First-principles data

Al<sub>2</sub>NP in P-4m2 by DFT-PBE => shear sound speed (polycrystalline) 4.827 km/s, elastic-constant Debye temperature T<sub>D</sub> 649.6 K
diamond-cubic germanium in Fd-3m by Tersoff (force field) => shear sound speed (polycrystalline) 3.300 km/s, elastic-constant Debye temperature T<sub>D</sub> 383.3 K; vs experiment: transverse speed of sound = 3.2 km/s (cubic), Debye temperature = 374 K (compiled low-temperature limit)
wurtzite SiGe in P6<sub>3</sub>mc by DFT-PBEsol => shear sound speed (polycrystalline) 3.811 km/s, elastic-constant Debye temperature T<sub>D</sub> 453.2 K
2H-aluminium nitride by PET-OMat-S+D3(BJ) (machine-learned potential) => shear sound speed (polycrystalline) 6.146 km/s, elastic-constant Debye temperature T<sub>D</sub> 929.4 K; vs experiment: transverse speed of sound = 6333 m/s (wurtzite), Debye temperature = 967 K (from elastic constants, from the measured elastic constants of Gerlich)
Co2FeSi in Fm-3m by DFT-PBEsol (remark: doubtful) => shear sound speed (polycrystalline) 3.375 km/s, elastic-constant Debye temperature T<sub>D</sub> 511.1 K
CsCl-type ruthenium monosilicide in Pm-3m by DFT-PBEsol => shear sound speed (polycrystalline) 3.687 km/s, elastic-constant Debye temperature T<sub>D</sub> 530.9 K
Al<sub>2</sub>AsBi in P3m1, lattice fixed to that of Al<sub>2</sub>AsSb by DFT-PBE (remark: doubtful: the k-mesh, or the interpolation on it, may be too coarse) => shear sound speed (polycrystalline) 2.125 km/s, elastic-constant Debye temperature T<sub>D</sub> 236.9 K
open-framework elemental silicon (Si24) by Tersoff (force field) => shear sound speed (polycrystalline) 4.138 km/s, elastic-constant Debye temperature T<sub>D</sub> 491.8 K; vs experiment: Si (Fd-3m): transverse speed of sound = 5.34 km/s; Si (phase not stated): Debye temperature = 645 K (listed as high-temperature value)
rock-salt magnesium selenide in Fm-3m by vdW-DF-cx => shear sound speed (polycrystalline) 3.366 km/s, elastic-constant Debye temperature T<sub>D</sub> 401.6 K
Cu (copper) in Fm-3m by PBE+D3(BJ) => shear sound speed (polycrystalline) 2.578 km/s, elastic-constant Debye temperature T<sub>D</sub> 383.4 K; vs experiment: transverse speed of sound = 2243 m/s (polycrystal, unstressed, polarised parallel to later stress axis, EMAR), Debye temperature = 342 K (value at absolute zero)
intermetallic HfFe<sub>2</sub> in Fd-3m by DFT-PBEsol => shear sound speed (polycrystalline) 2.727 km/s, elastic-constant Debye temperature T<sub>D</sub> 379.7 K
B3AlP3Sb in Amm2 by DFT-PBE => shear sound speed (polycrystalline) 3.958 km/s, elastic-constant Debye temperature T<sub>D</sub> 527.6 K
HfGeSi<sub>2</sub>O<sub>8</sub> in Pmmm by DFT-PBEsol => shear sound speed (polycrystalline) 4.655 km/s, elastic-constant Debye temperature T<sub>D</sub> 727.8 K
intermetallic MnFePtNi<sub>5</sub> in Immm by PET-OMat-S (machine-learned potential) => shear sound speed (polycrystalline) 2.966 km/s, elastic-constant Debye temperature T<sub>D</sub> 431.4 K
Ga<sub>4</sub>P<sub>3</sub>Sb in Amm2 by DFT-r2SCAN => shear sound speed (polycrystalline) 3.267 km/s, elastic-constant Debye temperature T<sub>D</sub> 383.2 K
epsilon-FeSi-type nickel monosilicide by DFT-PBE => shear sound speed (polycrystalline) 2.728 km/s, elastic-constant Debye temperature T<sub>D</sub> 405.9 K; vs experiment: NiSi (Pnma): Debye temperature = 497 K (single crystal, calorimetric, T^3 term of the low-temperature specific heat)
copper scandium gallium oxide (Cu<sub>2</sub>ScGaO<sub>4</sub>) in P-3m1 by DFT-PBEsol => shear sound speed (polycrystalline) 3.053 km/s, elastic-constant Debye temperature T<sub>D</sub> 449.1 K
PbFe2SnO6 in R3 by DFT-PBE => shear sound speed (polycrystalline) 2.484 km/s, elastic-constant Debye temperature T<sub>D</sub> 358.4 K
NiPd in P-6m2 by DFT-PBEsol => shear sound speed (polycrystalline) 2.448 km/s, elastic-constant Debye temperature T<sub>D</sub> 351.1 K
hafnium niobium molybdenum nitride (HfNb<sub>2</sub>Mo<sub>3</sub>N<sub>6</sub>) in P-6m2, ordered, space group P-6m2, 17% unlike pairs by PET-OMAD-S (machine-learned potential) => shear sound speed (polycrystalline) 3.849 km/s, elastic-constant Debye temperature T<sub>D</sub> 588.8 K
wurtzite GaAs in P63mc by DFT (LDA) => shear sound speed (polycrystalline) 2.852 km/s, elastic-constant Debye temperature T<sub>D</sub> 335.2 K; vs experiment: GaAs (F-43m): transverse speed of sound = 3.35 km/s (300 K); GaAs (cubic, F-43m): Debye temperature = 344 K
scandium aluminum gallium nitride (Sc<sub>4</sub>AlGaN<sub>6</sub>) in C2/m by DFT-PBE => shear sound speed (polycrystalline) 5.190 km/s, elastic-constant Debye temperature T<sub>D</sub> 778.5 K
Al<sub>2</sub>SbAs in P3m1 by PBE+D3(BJ) => shear sound speed (polycrystalline) 2.842 km/s, elastic-constant Debye temperature T<sub>D</sub> 318.6 K
HfGeO<sub>4</sub> (hafnium germanate) in Cmmm by DFT-PBE => shear sound speed (polycrystalline) 3.765 km/s, elastic-constant Debye temperature T<sub>D</sub> 557.4 K
CuGaSSe in Aem2 by PET-OMAD-S (machine-learned potential) => shear sound speed (polycrystalline) 2.382 km/s, elastic-constant Debye temperature T<sub>D</sub> 293.2 K
hafnium tantalum niobium carbide (HfTaNbC<sub>3</sub>) in P-3m1, ordered, space group P-3m1, 33% unlike pairs by PET-OMat-S (machine-learned potential) => shear sound speed (polycrystalline) 3.949 km/s, elastic-constant Debye temperature T<sub>D</sub> 573.9 K
wurtzite gallium monophosphide by PET-MAD-S 1.6 (machine-learned potential) => shear sound speed (polycrystalline) 3.493 km/s, elastic-constant Debye temperature T<sub>D</sub> 423.1 K; vs experiment: GaP (F-43m): transverse speed of sound = 3.75 km/s; GaP (zincblende, F-43m): Debye temperature = 460 K (0 K)
SnSi<sub>2</sub>C<sub>3</sub> in P6<sub>3</sub>mc by DFT-r2SCAN => shear sound speed (polycrystalline) 5.474 km/s, elastic-constant Debye temperature T<sub>D</sub> 781.8 K
calcium zinc oxide (CaZnO<sub>2</sub>) in R3m, ordered, space group R3m, 38% unlike pairs by rigid-ion Morse (force field) => shear sound speed (polycrystalline) 3.560 km/s, elastic-constant Debye temperature T<sub>D</sub> 528.4 K
aluminum gallium nitride (Al<sub>5</sub>GaN<sub>6</sub>) in P31m by DFT-PBEsol => shear sound speed (polycrystalline) 5.586 km/s, elastic-constant Debye temperature T<sub>D</sub> 840.7 K
GaAl4Sb5 in R3m by DFT-PBEsol => shear sound speed (polycrystalline) 2.560 km/s, elastic-constant Debye temperature T<sub>D</sub> 275.8 K
magnesium cadmium zinc selenide (MgCdZn<sub>2</sub>Se<sub>4</sub>) in Pm by DFT-PBEsol => shear sound speed (polycrystalline) 2.031 km/s, elastic-constant Debye temperature T<sub>D</sub> 233.0 K